Calculated properties

compound & symmetry & method & remark & result & lab value \\
\hline
hexagonal BaPr3Cu4 & P-6m2, No. 187 & r²SCAN+rVV10 & 4f moments left out & largest atomic moment 0.04 μB; magnetisation 0.02 T; size of the spin polarisation at Fermi level 9 % & - \\
orthorhombic Ti2O3 & Ibca, No. 73 & r²SCAN+U & - & bulk modulus 198 GPa & Ti2O3 (R-3c): bulk modulus 206 GPa (powder, synchrotron X-ray diffraction in a diamond anvil cell) \\